In experiments on VCeO4 (I41/amd), a = 7.399, c = 6.482 Å (zircon, powder XRD). revPBE predicts that zircon-type VCeO4 has an a-axis lattice constant of 7.469 Å and a c of 6.501 Å.

As measured, IrV3 (Pm-3n) has a volume of 13.70 Å³/atom (diffraction). GGA-PBE gives A15 IrV3 a V/N of 13.7 Å³ per atom.

When EuS (Fm-3m) is measured, the band gap is 1.65 eV. BLYP predicts that rocksalt EuS has a calculated band-gap energy of 0.00 eV.

HSE06, corrected for spin-orbit coupling gives HfAu2 in I4/mmm a formation energy per atom of -0.61 eV atom⁻¹.

Experimentally, ZnTm2S4 (Pnma) has a band gap of 3.6 eV (olivine type). HSEsol predicts that ZnTm2S4 in Pnma (remark: 4f levels left out) has a calculated band-gap energy of 3.22 eV.

Experiment gives Fe2CoO4 (spinel, Fd-3m) a saturation moment per atom of 0.529 μB. HSE predicts that Fe2CoO4 in Imma has a magnetic moment per atom of 0.43 μB/atom.

In experiments on TiMgO3 (R-3), the bulk modulus is 161 GPa (single crystal, high-pressure single-crystal X-ray diffraction). PBEsol, Reuss's bound at 300 K, on the crystal relaxed again in that gives geikielite (TiMgO3) in R-3 a B0 of 162 GPa.

When CeO2 (Fm-3m) is measured, the C44 is 60 GPa (Brillouin scattering). HSE predicts that ceria (CeO2) has a stiffness matrix element C33 of 402 GPa, a stiffness matrix element C44 of 55.7 GPa and a stiffness matrix element C66 of 55.7 GPa.

In experiments on Fe3Si (Fm-3m), the volume is 11.34 Å³/atom (diffraction). r²SCAN gives D03 Fe3Si a V/N of 11.1 Å³ per atom.

In experiments on KCN (NaCl type, Fm-3m), the bulk modulus is 14.3 GPa. optB86b-vdW predicts that antiferroelectric KCN has a B0 of 18 GPa.

MS2 predicts that GaYBa2Te5 in Cmc2_1 has a formation energy per atom of -1.40 eV atom⁻¹.

r2SCAN+D4 predicts that CsCuS6 in P-1 has an a-axis lattice constant of 7.166 Å, a lattice parameter b of 10.695 Å, a c of 11.168 Å, an α of 74.35 °, a lattice angle β of 85.49 ° and an angle between the a and b axes of 78.22 °.

GGA-PBE predicts that Mg3Al2Si3O12 in Ia-3d has a highest phonon frequency as q → 0 including the nonanalytic term of 1018 cm-1.

HSE06+D3 predicts that V2GeC in P6_3/mmc (remark: the same as without the splitting, since it is a metal in HSE06+D3) has a highest phonon frequency as q → 0 including the nonanalytic term of 711 cm-1.

Measurements on BN (F-43m) find a static permittivity of 7.1 (300 K, infrared reflectivity). r²SCAN predicts that BN in F-43m has a static dielectric constant ε0 of 6.9.

revTPSS predicts that CuBa2TeO6 in C2/m has a formation energy per atom of -1.85 eV atom⁻¹.

r2SCAN0 predicts that GdScS3 in Pnma has a Gd spin magnetic moment ms of 7.01 μ_B.

When WAg2O4 (Fd-3m) is measured, the band gap is 3.21 eV (powder, diffuse reflectance). r2SCAN0 gives gamma-WAg2O4 a calculated band-gap energy of 4.43 eV.

When Eu (bcc, Im-3m) is measured, the bulk modulus is 8.3 GPa (300 K). r2SCAN+D4 gives Eu in Im-3m a B0 of 16 GPa.

Experiment gives MnV2O4 (Fd-3m) a = 8.522 Å (cubic spinel, 298 K). vdW-DF2 predicts that MnV2O4 in Fd-3m has an a-axis lattice constant of 8.637 Å.

When AuRbI3 (C2/m) is measured, the volume is 40.85 Å³/atom (295 K, diffraction). GGA-PBE gives AuRbI3 in C2/m a V/N of 44.5 Å³ per atom.

r2SCANh gives MnBi2Te4 in R-3m an isotropic shear modulus of 14.4 GPa, a polycrystalline elastic modulus E of 35.7 GPa, an isotropic Poisson ratio ν of 0.242, a stiffness matrix element C11 of 66.2 GPa, a stiffness matrix element C12 of 21.2 GPa and a stiffness matrix element C13 of 10.9 GPa.

In the lab, CaTe (Fm-3m) shows a volume of 31.93 Å³/atom (diffraction). r²SCAN gives rocksalt CaTe a V/N of 32.5 Å³ per atom.

As measured, TaBiO4 (P-1) has a band gap of 3.06 eV (powder, UV-vis diffuse reflectance). LAK gives alpha-TaBiO4 a calculated band-gap energy of 3.54 eV.

r2SCAN+rVV10 gives marcasite-type OsAs2 a formation energy per atom of -0.29 eV atom⁻¹.

Experimentally, IrLi2O3 (C2/m) has a highest zone-centre phonon of 640 cm⁻¹ (powder, micro-Raman). r2SCANh gives α-IrLi2O3 (remark: without LO-TO splitting) a maximum zone-center phonon frequency (no LO-TO splitting) of 707 cm-1.

When MgCO3 (R-3c) is measured, the volume is 9.32 Å³/atom (diffraction). GGA-PBEsol predicts that magnesite (MgCO3) in R-3c has a V/N of 9.3 Å³ per atom.

AM05 predicts that C14 Mn2Ti has a Ti spin magnetic moment ms of 0.00 μ_B and a Mn spin magnetic moment ms of 0.00 μ_B.

Experiment gives Pt3Ho (Pm-3m) a volume of 16.71 Å³/atom (diffraction). BEEF-vdW predicts that Pt3Ho in Pm-3m has a V/N of 17.7 Å³ per atom.

revTPSS predicts that In2BaO4 in P2_1/c has a formation energy per atom of -1.95 eV atom⁻¹.

GGA-PBE gives BiBa6B3S12 in P2_1/c an a-axis lattice constant of 13.048 Å, a lattice parameter b of 21.271 Å, a c of 8.543 Å and a lattice angle β of 102.09 °.

Measurements on GaHfNi2 (Fm-3m) find a volume of 13.81 Å³/atom (diffraction). r2SCAN0 predicts that GaHfNi2 in Fm-3m has a V/N of 13.5 Å³ per atom.